| compound | symmetry | system | method | remark | result | experimental value |
|---|---|---|---|---|---|---|
| NiPt | - | (100) film, about 9 Å thick ({111} on the underlying cubic axes), with Ru for the outermost Pt | PBE | - | calculated energy gap 0.0 eV | - |
| In4AlAs5 | Cm | neutral V_{As} (site 3 of 5), 30-atom simulation cell, with respect to the elemental phases | PET-OMat-S (machine-learned potential) | - | formation energy E_f 2.1 eV | - |
| NbW | Pm-3m | - | r2SCAN | - | density of electronic states g(E) within roughly 0.4 eV on either side of the Fermi level 0.647 states/eV per atom; ΔH_mix from the Im-3m end members Nb and W -6.526 meV atom⁻¹ | - |
| rock-salt ZrC | Fm-3m | (001) facet, 11.7 Å thick film | PBE | - | density of electronic states g(E) within roughly 0.2 eV on either side of the Fermi level 0.171 states/eV per atom | - |
| Mo18B11P | Amm2 | - | LAK | - | density of electronic states g(E) within roughly 0.4 eV on either side of the Fermi level 0.503 states/eV per atom | - |
| YNbO4 | P2/c | (001) surface, 10.6 Å film | PBEsol | - | E_vac − E_CBM 3.7 eV | - |
| Hf4C3N | Pm-3m | neutral Hf_{i}, 32-atom simulation cell, with respect to the elemental phases | PBE | - | formation energy E_f 11.5 eV | - |
| ZrSiGe2O8 | P2/m | - | PBE | - | V/N 10 Å3/atom | - |
| Sn3S2Se4 | R3 | - | r2SCAN+D3(BJ) | - | unit cell dimension a 6.529 Å; lattice parameter c 18.43 Å; crystal density 5.389 g/cm³; average nearest-neighbor distance 2.639 Å; mean interlayer spacing ⟨d⟩ 6.144 Å | - |
| Ge3C | P3m1 | - | PBE+D3 | - | density of electronic states g(E) within roughly 0.4 eV on either side of the Fermi level 0.204 states/eV per atom | - |
| InAl3P4 | P3m1 | neutral In vacancy, 32-atom cell | PBE | doubtful: the moment doesn't fit the electron count, so bands are partly filled on this k-mesh | total magnetic moment per cell 1.113 Bohr magnetons; highest spin magnetic moment among all atomic sites 0.288 Bohr magnetons | - |
| RuPtAuCu | Pmm2 | (110) surface, 9.0 Å film | r2SCAN | doubtful: it includes the strain energy of another functional's geometry | surface energy 1.6 J/m² | - |
| Ta3Nb | Fm-3m | neutral Ta-on-Nb antisite, 32-atom cell, Ta-rich | PBE | doubtful: it includes the strain energy of another functional's geometry | formation energy E_f 0.1 eV | - |
| Ga2AlP2As | P3m1 | Ge_{P} (next to 3 Al and 1 Ga), 1/8 substitution | MACE-MPA-0 (machine-learned potential) | - | substitutional energy 1.5 eV | - |
| Cu4SbAs | P4mm | - | PW91 | - | density of electronic states g(E) within roughly 0.4 eV on either side of the Fermi level 0.317 states/eV per atom | - |
| In2TeSe | C2/m | - | LDA | - | direction-averaged hole mass mh (harmonic mean) 0.247 m0 | - |
| GeSb2Se4 | R-3m | (11-20) facet, 5.7 Å thick film | PBEsol | doubtful: the cell's symmetry or starting geometry may have kept it from a lower structure | calculated energy gap 0.0 eV | - |
| PbS | - | 2D slab | WC | - | me* 0.16 m0 | - |
| GaAlN2 | - | (11-20) film, about 8 Å thick, with In for the outermost Ga | r2SCAN | - | valence band maximum below the vacuum level 5.3 eV | - |
| TaSnSe4 | P2/m | sheet, 2 layers | rev-vdW-DF2 | - | work function Φ 5.6 eV | - |
| Li2PbGeSe4 | I-4 | Sn_{Pb}, 1/4 substitution | PBEsol | - | calculated largest energy gap near the Fermi level 0.380 eV; calculated energy of the lowest unoccupied state relative to the highest occupied state 0.380 eV | - |
| AuYS2 | P3m1 | (11-20) facet, 8.8 Å thick film | PBE | - | valence band maximum below the vacuum level 4.2 eV | - |
| Ga3Al2As3Sb2 | I-4m2 | - | LDA | doubtful: it includes the strain energy of another functional's geometry | formation energy from the elements -0.2 eV per atom | - |
| Ge5Si7 | R3 | neutral V_{Si} (next to 1 Ge and 3 Si), 24-atom host supercell | PBEsol | - | average displacement of first-nearest-neighbor atoms away from the defect site -0.361 Å; greatest distance moved by any host atom 0.395 Å | - |
| Cd2I3Cl | R-3m | sheet, 1 layer | r2SCAN+D3(BJ) | - | energy of cleavage 0.2 J/m² | - |
| Al5P2As3 | R3m | (11-20) surface, 6.0 Å film | rSCAN | doubtful: it includes the strain energy of another functional's geometry | surface energy 1.0 J/m² | - |
| Ti2Ag | I4/mmm | neutral Ti-on-Ag antisite, under +2% of biaxial strain in the (001) plane, 27-atom cell | PBEsol | - | density of electronic states g(E) within roughly 0.4 eV on either side of the Fermi level 0.892 states/eV per atom | - |
| FeSi-type OsSi | P2_13 | - | r2SCAN | - | calculated direct gap Eg,dir 0.684 eV | band gap = 0.34 eV (cubic FeSi type, 300 K) |
| YPtCd | I4mm | neutral Pt_{Cd}, 27-atom simulation cell, with respect to the elemental phases | PBEsol | - | formation energy E_f -1.0 eV | - |
| BaLiTeF | P4/nmm | (100) facet, 4.5 Å thick film | rSCAN | - | E_vac − E_CBM 2.5 eV | - |
| SrScSi4 | I-4m2 | (100) facet, 8.4 Å thick film | LDA | - | calculated energy gap 0.0 eV | - |
| CuCrS2 | R3m | - | r2SCAN | doubtful | calculated largest energy gap near the Fermi level 0.520 eV; calculated energy of the lowest unoccupied state relative to the highest occupied state 0.520 eV | CuCrS2 (R3m): band gap = 0.83 eV (nanostructure, UV-vis-NIR absorption) |